{"compound": "C38-type manganese aluminum germanide", "system": "+1% biaxial strain in the (110) plane", "method": "DFT-r2SCAN", "average volume per atom [A^3/atom]": 15.1, "experimental value": "unstrained MnAlGe (P4/nmm): volume 15.15 Å³/atom (diffraction)"}
{"compound": "gamma-titanium aluminide", "method": "EAM (force field)", "average volume per atom [A^3/atom]": 17.4}